Simulation summary

rock-salt scandium nitride (space group Fm-3m), external pressure of 20 GPa / PET-OMAD-S (machine-learned potential) / volume: 10.2 Å^3/atom; vs observed: ScN (Fm-3m) at ambient pressure: volume 10.94 Å³/atom (diffraction)
LiBeP (space group P4/nmm) / LDA / volume: 12.4 Å^3/atom; vs observed: volume 13.15 Å³/atom (diffraction)
Ge4SiC3 (space group P3m1) / r²SCAN / volume: 15.5 Å^3/atom
MoCo intermetallic (space group P4/mmm) / GGA-PBE / volume: 13.4 Å^3/atom
CuSbF2Cl2 (space group Pmn21) / SevenNet-l3i5+D3(BJ) (machine-learned potential) / volume: 18.4 Å^3/atom
SrBi intermetallic (space group Cmcm) / WC / volume: 36.0 Å^3/atom
Ga4Al2PAs5 (space group Cm), -1.5% biaxial strain in the (100) plane / PET-OMat-S (machine-learned potential) / volume: 22.7 Å^3/atom
RuCoNiSi6 (ruthenium cobalt nickel silicide) (space group P3m1), uniaxial strain ε = +2% along [1-100] / GGA-PBEsol / volume: 13.5 Å^3/atom
wurtzite indium nitride (space group P63mc) / GFN1-xTB (tight binding) / volume: 17.4 Å^3/atom; vs observed: volume 15.39 Å³/atom (diffraction)
Zr6PtGa2 intermetallic (space group P-62m) / GGA-PBEsol / volume: 20.0 Å^3/atom
Li2O (space group Fm-3m), at 3 GPa / rigid-ion Morse (force field) / volume: 8.1 Å^3/atom; vs observed: Li2O (Fm-3m) at ambient pressure: volume 8.22 Å³/atom (diffraction)
w-boron nitride / r²SCAN / volume: 5.9 Å^3/atom; vs observed: BN (F-43m): volume 5.91 Å³/atom (diffraction)
W3MoSe5Te3 (space group P3m1) / LDA / volume: 21.3 Å^3/atom
BeZnO2 (beryllium zinc oxide) (space group P3m1) / r2SCAN+D3(BJ) / volume: 9.2 Å^3/atom
Cd6S3SeTe2 (space group P3m1), +1.5% biaxial strain in the (0001) plane / Stillinger-Weber (force field) / volume: 28.7 Å^3/atom
ordered CdSe0.75Te0.25 (space group P3m1) / r²SCAN / volume: 30.4 Å^3/atom
ordered Ta0.5Nb0.5Co3 (space group P-6m2), uniaxial strain ε = -1.5% along [11-20] / GGA-PBE / volume: 11.9 Å^3/atom
Ca4CI4 (space group I4/mmm), external pressure of 4.5 GPa / GGA-PBEsol / volume: 25.7 Å^3/atom
PbGeP2 (space group P3m1) / LDA / volume: 26.5 Å^3/atom
TiNbSi2 (titanium niobium silicide) (space group P4/mmm) / PET-MAD-S 1.6 (machine-learned potential) / volume: 16.5 Å^3/atom
WAl (space group Cmmm) / LDA / volume: 14.8 Å^3/atom
ordered W0.5Mo1.5N (space group C2/m), -1% (010) biaxial strain / r²SCAN / volume: 12.0 Å^3/atom
HfV3N4 (hafnium vanadium nitride) (space group Cmmm) / MACE-MPA-0 (machine-learned potential) / volume: 9.4 Å^3/atom
AgRu3 (space group Pm-3m) / PBE+D3(BJ) / volume: 14.3 Å^3/atom
Ag5Pb2O6 (silver lead oxide) (space group P-31m), -0.5% (11-20) biaxial strain / GGA-PBE / volume: 15.8 Å^3/atom; vs observed: unstrained Ag5Pb2O6 (P-31m): volume 15.13 Å³/atom (diffraction)
Cs3TaO8 (cesium tantalum oxide) (space group I-42m), +3% (110) biaxial strain / PET-OMat-S (machine-learned potential) / volume: 20.7 Å^3/atom
BaCaCd2O4 (barium calcium cadmium oxide) (space group P4/mmm) / MACE-MPA-0 (machine-learned potential) / volume: 16.5 Å^3/atom
Pb3GeSe4 (space group P4/mmm) / r²SCAN / volume: 27.9 Å^3/atom
LaRhGe3 (lanthanum rhodium germanide) (space group I4mm) / LDA / volume: 19.0 Å^3/atom
AlHf2VO8 (aluminum hafnium vanadium oxide) (space group I-4) / GGA-PBE / volume: 10.5 Å^3/atom
indium (space group I41/amd) / r²SCAN / volume: 27.5 Å^3/atom; vs observed: In (I4/mmm): volume 26.14 Å³/atom (diffraction)
titanium orthosilicate (space group Cmmm), uniaxial strain ε = +1% along [001] / rigid-ion Morse (force field) / volume: 9.4 Å^3/atom